{"compound": "NaBiS2 (sodium bismuth sulfide)", "space_group": "No. 43", "method": "r2SCAN+rVV10", "computed bandgap energy [eV]": 1.37, "measured": "NaBiS2 (alloy, Fm-3m): band gap 1.4 eV (nanostructure, optical absorption)"}
{"compound": "Ag2MoO4 (silver molybdate)", "space_group": "No. 70", "method": "HSE06", "computed bandgap energy [eV]": 2.85, "measured": "Ag2MoO4 (Fd-3m): optical gap 3.38 eV (the highest of five samples, the lowest being 3.30 eV, at an unstated temperature, by diffuse reflectance, on a powder)"}
{"compound": "Mn2FeAl", "space_group": "No. 51", "method": "r²SCAN", "computed bandgap energy [eV]": 0.00}
{"compound": "Mg4Cd4Zn7GeSe16", "space_group": "No. 1", "method": "HSEsol", "computed bandgap energy [eV]": 2.01}
{"compound": "Ca20Si8O33(CO3)3", "space_group": "No. 1", "method": "HSE06", "computed bandgap energy [eV]": 4.77}
{"compound": "Cr2GeO5", "space_group": "No. 15", "method": "HSE06", "computed bandgap energy [eV]": 4.29}
{"compound": "Ti5CuAu2", "space_group": "P4/mmm", "method": "r²SCAN", "computed bandgap energy [eV]": 0.00}
{"compound": "Tl2TiO3", "space_group": "No. 63", "method": "r2SCANh", "computed bandgap energy [eV]": 2.81}
{"compound": "BaMg16Zn15Te32", "space_group": "No. 1", "method": "HSEsol", "computed bandgap energy [eV]": 2.48}
{"compound": "Nb2WO8", "space_group": "No. 59", "method": "HSE06", "computed bandgap energy [eV]": 3.07}
{"compound": "CsY2AuO4", "space_group": "No. 164", "method": "HSE06", "computed bandgap energy [eV]": 3.02}
{"compound": "LiSr5GdMg5O12", "space_group": "No. 4", "method": "HSE06", "computed bandgap energy [eV]": 4.72}
{"compound": "Ag14Sb12O37", "space_group": "No. 146", "method": "LDA", "computed bandgap energy [eV]": 0.00}
{"compound": "AgAl5S8", "space_group": "No. 111", "method": "r2SCAN+rVV10", "computed bandgap energy [eV]": 2.29}
{"compound": "NbSbO4", "space_group": "Pna21", "method": "HSE06", "computed bandgap energy [eV]": 3.73, "measured": "band gap 3.1 eV (powder)"}
{"compound": "Al24SnGe4TcO48", "space_group": "No. 8", "method": "HSE06", "computed bandgap energy [eV]": 3.01}
{"compound": "delta-AuSn", "space_group": "No. 194", "method": "r²SCAN", "computed bandgap energy [eV]": 0.00, "measured": "band gap 0 eV (B8_1, a metal, no gap)"}
{"compound": "Lu6Sc5AlO18", "space_group": "Cm", "method": "r2SCAN0", "computed bandgap energy [eV]": 5.80}
{"compound": "Li4OCl2", "space_group": "No. 139", "method": "HSE06", "computed bandgap energy [eV]": 6.69}
{"compound": "CuHgBeAlTe4", "space_group": "No. 82", "method": "HSE06 with spin-orbit coupling", "computed bandgap energy [eV]": 1.62}
{"compound": "RhZnSb", "space_group": "F-43m", "method": "r²SCAN", "computed bandgap energy [eV]": 0.00}
{"compound": "YHfZrO5Cl", "space_group": "No. 14", "method": "HSE06", "computed bandgap energy [eV]": 5.51}
{"compound": "ScSeCl", "space_group": "No. 59", "method": "DD-RSH-CAM with spin-orbit coupling", "computed bandgap energy [eV]": 2.92}
{"compound": "CuV2O5", "space_group": "No. 2", "method": "r²SCAN", "computed bandgap energy [eV]": 0.37}